## VNbFe4 in No. 216
r²SCAN results
density ρ: 7.761 g/cm³
⟨dNN⟩: 2.535 Å
unit-cell parameter a: 6.799 Å
mean distance between the niobium site and the 16 closest atoms: 2.851 Å

## LiKPb2Cl6 in No. 146
GGA-PBEsol results
density ρ: 3.901 g/cm³
⟨dNN⟩: 2.719 Å
unit-cell parameter a: 7.219 Å
c-axis length: 19.04 Å
mean distance between the potassium site and the 6 closest atoms: 3.075 Å

## CoRhBr6 in No. 148
r²SCAN results
density ρ: 5.444 g/cm³
⟨dNN⟩: 2.504 Å
unit-cell parameter a: 6.338 Å
c-axis length: 16.87 Å
mean distance between the bromine site and the 2 closest atoms: 2.526 Å

## La2Te2HF in No. 187
HSE06 results
density ρ: 6.531 g/cm³
⟨dNN⟩: 2.739 Å
unit-cell parameter a: 4.268 Å
c-axis length: 8.912 Å
mean distance between the tellurium site and the 12 closest atoms: 3.322 Å

## MgCuGaTe3 in No. 8
HSE06 results
density ρ: 5.039 g/cm³
⟨dNN⟩: 2.632 Å
unit-cell parameter a: 14.51 Å
b lattice parameter: 4.361 Å
c-axis length: 6.229 Å
lattice parameter β (conventional cell): 115.3 deg

## Ga3AlN3As in Pm
r²SCAN results
density ρ: 5.410 g/cm³
⟨dNN⟩: 2.009 Å
unit-cell parameter a: 5.481 Å
b lattice parameter: 3.354 Å
c-axis length: 5.897 Å
lattice parameter β (conventional cell): 90.53 deg

## Ni2CuGa in No. 123
r²SCAN results
density ρ: 9.180 g/cm³
⟨dNN⟩: 2.487 Å
unit-cell parameter a: 3.681 Å
c-axis length: 3.347 Å
mean distance between the gallium site and the 12 closest atoms: 2.526 Å

## NiNb2O6 in No. 136
HSE06 results
density ρ: 5.597 g/cm³
⟨dNN⟩: 1.977 Å
unit-cell parameter a: 4.724 Å
c-axis length: 9.055 Å

## BiIn5S2Te7 in Cm
rVV10 results
density ρ: 6.059 g/cm³
⟨dNN⟩: 2.831 Å
unit-cell parameter a: 22.49 Å
b lattice parameter: 4.251 Å
c-axis length: 10.30 Å
lattice parameter β (conventional cell): 104.3 deg

## Sn2HfSe5S in No. 8
r²SCAN+D3(BJ) results
density ρ: 6.066 g/cm³
⟨dNN⟩: 2.650 Å
unit-cell parameter a: 14.18 Å
b lattice parameter: 3.765 Å
c-axis length: 8.938 Å
lattice parameter β (conventional cell): 104.8 deg

## C10H8I2N2Pd in C2/c
r²SCAN+rVV10 results
density ρ: 2.970 g/cm³
⟨dNN⟩: 1.304 Å
unit-cell parameter a: 16.99 Å
b lattice parameter: 9.814 Å
c-axis length: 7.345 Å
lattice parameter β (conventional cell): 109.4 deg
observed: a = 17.232, b = 9.827, c = 7.687 Å (single crystal, 293 K, single-crystal X-ray diffraction, on the paper's own axes)

## TaW3Te8 in No. 187
r²SCAN+rVV10 results
density ρ: 9.245 g/cm³
⟨dNN⟩: 2.744 Å
unit-cell parameter a: 3.582 Å
c-axis length: 28.35 Å
mean distance between the tellurium site and the 3 closest atoms: 2.744 Å